{"compound": "hexagonal-diamond Ge", "space_group": "P63/mmc", "system": "+1.5% biaxial strain in the (11-20) plane", "method": "Tersoff (force field)", "volume [Å3/atom]": 23.2, "observed": "unstrained Ge (Fd-3m): volume = 22.64 Å³/atom (298 K, diffraction)"}
{"compound": "HfZrO4", "space_group": "I41/a", "method": "revTPSS", "remark": "doubtful: it includes the strain energy of another functional's geometry", "energy difference ΔE with respect to the I41/amd phase [meV atom⁻¹]": -24.70}
{"compound": "TaNi2P2", "space_group": "P-3m1", "method": "HSE06", "average DOS within approximately ±0.2 eV of the Fermi level [states/eV per atom]": 0.341}
{"compound": "Pd2CoNi4", "space_group": "Imm2", "system": "on the lattice of Fe2CoNi4", "method": "r²SCAN", "magnetic moment per atom [μ_B/atom]": 0.79}
{"compound": "AgAu2InSb2", "space_group": "P-4m2", "method": "WC", "frequency of the lowest Γ-point optical mode (negative values denote imaginary frequencies) [cm^-1]": 25.30}
{"compound": "KAuCdS2", "space_group": "P2/c", "system": "+1% uniaxial strain along [100]", "method": "r²SCAN", "volume [Å3/atom]": 26.3}
{"compound": "NbW5Mo2", "space_group": "P42/mmc", "method": "MS-B86bl", "theoretical energy band gap [eV]": 0.00}
{"compound": "CoNi12Cu3", "space_group": "P4/mmm", "method": "EAM (force field)", "remark": "without LO-TO splitting", "maximum zone-center phonon frequency (no LO-TO splitting) [cm^-1]": 313}
{"compound": "Ga2Al4Sb5P", "space_group": "P3m1", "method": "HSE06", "theoretical direct band gap [eV]": 0.628, "median photon energy of the optical transitions [eV]": 4.213}
{"compound": "Cd2HgS3", "space_group": "Cc", "method": "HSE06", "theoretical energy band gap [eV]": 1.38}
{"compound": "CoPt2Cu5", "space_group": "I4/mmm", "method": "PBEsol+DMFT", "theoretical energy band gap [eV]": 0.00}
{"compound": "SrCaSn2O6", "space_group": "P4/mmm", "method": "GW (G₀W₀@HSE06)", "theoretical energy band gap [eV]": 4.14}